Au4GdIn6 (space group Fddd, #70) was studied in PBE+U, where its mean atomic volume equals 24 Å³ per atom. Cu7Pt2 (space group P-31m, #162) was studied in r2SCAN, where its second-order elastic constant C33 equals 294.4 GPa, its second-order elastic constant C44 equals 53.94 GPa, its Voigt-Reuss-Hill Poisson ratio ν_VRH equals 0.353, its speed of sound (longitudinal, polycrystalline) equals 4.647 km/s, its aggregate shear-wave velocity V_S equals 2.214 km/s and its Debye temperature (elastic) equals 319.2 K. H6Mg2Ru (space group Fm-3m, #225) (under 12 GPa) was studied in LDA, where its electron effective mass equals 0.66 m₀. Within r2SCAN+SOC, AlMo (space group C2/m, #12) is found to have a mean atomic volume of 15 Å³ per atom. Within MACE-MPA-0 (machine-learned potential), Sc2Hf5ZrN8 (space group I4/mmm) (-3% biaxial strain in the (110) plane) is found to have a total energy per atom referenced to zero strain of 41.94 meV per atom and an average in-plane stress (tensile positive) of -20.98 GPa. AgCrRh6 (space group P4/mmm, #123) was studied in r2SCAN, where its aggregate shear-wave velocity V_S equals 3.175 km/s and its Debye temperature (elastic) equals 437.0 K. Al3MnNi2 (space group P4/mmm, #123) was studied in HSE06 (remark: not the ground state), where its net magnetization equals 0.6 μB per atom. TeV (space group Cmcm, #63) was studied in AM05, where its mean atomic volume equals 21 Å³ per atom. In the lab, TeV (P63/mmc) shows a volume of 20.61 Å³/atom (diffraction). Hg4Mg2PbTe7 (space group R3m, #160) was studied in AM05 (remark: doubtful: it includes the strain energy of another functional's geometry), where its enthalpy of formation equals -0.4 eV/atom. GeO (space group Cmce, #64) was studied in LDA, where its electron effective mass equals 0.38 m₀. Within OFR2, Co3Fe2Pt (space group P3m1, #156) (remark: doubtful: it includes the strain energy of another functional's geometry) is found to have an enthalpy of formation of 0.1 eV/atom. Within PET-MAD-S 1.6 (machine-learned potential), Al2NP (space group R3m, #160) (under 8 GPa) is found to have a mean atomic volume of 14 Å³ per atom. BaFeO6Pt (space group P-31c, #163) (ferromagnetic (0001) sheets with alternating magnetization) was studied in LDA (remark: doubtful: it includes the strain energy of another functional's geometry), where its energy relative to the ferromagnetically initialized state equals 16.94 meV per Fe atom. Mn6NiAl (space group Pm-3) was studied in PET-OMat-S (machine-learned potential) (remark: without LO-TO splitting), where its maximum zone-center phonon frequency (no LO-TO splitting) equals 419 cm^-1. Within MACE-MPA-0 (machine-learned potential), Ag7Ni3 (space group C2/m, #12) is found to have a shear modulus (VRH average) of 35.73 GPa, an isotropic Young's modulus in the Voigt–Reuss–Hill (VRH) scheme of 95.73 GPa, a Voigt-Reuss-Hill Poisson ratio ν_VRH of 0.340, a speed of sound (longitudinal, polycrystalline) of 3.893 km/s, an aggregate shear-wave velocity V_S of 1.918 km/s and a Debye temperature (elastic) of 254.8 K. Be3Hg3SeTe5 (space group P3m1, #156) (uniaxially strained by +1% along [0001]) was studied in PET-OMAD-S (machine-learned potential), where its mean atomic volume equals 27 Å³ per atom.